First-principles data

When CuAsSeTe (R-3m) is calculated with PET-OMat-S+D3(BJ) (machine-learned potential), the cell volume per atom is 22.2 Å³/atom. We ran r2SCAN on Ti2CdI4 (C2/m) (+0.8% biaxial strain in the (001) plane) and found that its cell volume per atom is 36.1 Å³/atom. We ran PBEsol on LiAcFeH6 (P3m1) and found that its cell volume per atom is 9.6 Å³/atom. We ran HISS on IrCo4Ag (P3m1) and found that its cell volume per atom is 13.7 Å³/atom. When HfNb3Mo3Al (R3) is calculated with MACE-MPA-0 (machine-learned potential), the cell volume per atom is 17.2 Å³/atom. When UPdCu4 (F-43m) is calculated with r2SCAN, the cell volume per atom is 14.1 Å³/atom. When UGeSe (I4/mmm) is calculated with HSE06, the cell volume per atom is 22.2 Å³/atom. Measurements on it find a volume of 21.87 Å³/atom (diffraction). We ran r2SCAN on MgLaCu (C2/m) (at 2 GPa) and found that its cell volume per atom is 23.6 Å³/atom. When AlB2N3 (P-6m2) is calculated with rVV10, the cell volume per atom is 10.9 Å³/atom. We ran r²SCAN+D3(BJ) on C2H8ClNOGe (P-1) (at 3 GPa) and found that its cell volume per atom is 9.0 Å³/atom. We ran PET-MAD-S 1.6 (machine-learned potential) on CaGeTe2 (P4/mmm) and found that its cell volume per atom is 30.0 Å³/atom. We ran r2SCAN on epsilon-Au3In and found that its cell volume per atom is 18.4 Å³/atom. In experiments on it, the volume is 17.98 Å³/atom (diffraction). When Rh2Pt2Ni3Al7 (P4/mmm) is calculated with r2SCAN, the cell volume per atom is 12.9 Å³/atom. When AgSbSe2 (R-3m) is calculated with PET-OMat-S (machine-learned potential), the cell volume per atom is 24.2 Å³/atom. We ran SG4 on Ca2TlGaN2 (P4mm) and found that its cell volume per atom is 17.1 Å³/atom. We ran PBEsol on MnCoNi4 (Pmmm) and found that its cell volume per atom is 10.5 Å³/atom. When SeO2 (P212121) (at 1 GPa) is calculated with HSE06+D3, the cell volume per atom is 14.4 Å³/atom. Experiment gives SeO2 (P42/mbc) at ambient pressure a volume of 14.75 Å³/atom (286 K, diffraction). We ran PBEsol on Na2TlInBr4 (Imma) and found that its cell volume per atom is 30.5 Å³/atom. We ran r2SCAN on orthorhombic perovskite BiInO3 (Pna21) (+1.6% uniaxial strain along [010]) and found that its cell volume per atom is 14.3 Å³/atom. In experiments on unstrained BiInO3 (Pna21), the volume is 13.99 Å³/atom (diffraction). We ran PBEsol on CsSn4Bi3 (P4/mmm) and found that its cell volume per atom is 36.2 Å³/atom. We ran r2SCAN on RuNi2Al3 (P4/mmm) and found that its cell volume per atom is 12.4 Å³/atom. We ran rev-vdW-DF2 on Ga3B4N4P3 (R3m) and found that its cell volume per atom is 11.4 Å³/atom. We ran PET-OMat-S (machine-learned potential) on Sc2VPO8 (I-4m2) (at 1.5 GPa) and found that its cell volume per atom is 11.4 Å³/atom. When RhFeNi2O6 (R3) (R3 order with 100% unlike pairs) is calculated with r2SCAN, the cell volume per atom is 9.7 Å³/atom. When Sc4SiGeS2 (Cmmm) is calculated with r2SCAN, the cell volume per atom is 19.3 Å³/atom. When KLiTlBi (R3m) is calculated with r2SCAN, the cell volume per atom is 33.6 Å³/atom. When Mo2Cu3Ni3 (P-6m2) is calculated with PET-OMat-S (machine-learned potential), the cell volume per atom is 12.4 Å³/atom. When InAlO3 (R3c) (-1.5% biaxial strain in the (0001) plane) is calculated with SCAN+rVV10, the cell volume per atom is 9.9 Å³/atom. When Sn4Cd2Se3Te3 (P2/m) (at 2 GPa) is calculated with PET-OMat-S (machine-learned potential), the cell volume per atom is 27.8 Å³/atom. We ran PBEsol on ZnIn3AsTe4 (P1) (P1 order with 50% unlike pairs) and found that its cell volume per atom is 31.8 Å³/atom. We ran r2SCAN on V6PdGa (Pm-3) and found that its cell volume per atom is 13.6 Å³/atom. When Ag5SbO4Te (P4/nmm) is calculated with PBEsol, the cell volume per atom is 17.3 Å³/atom.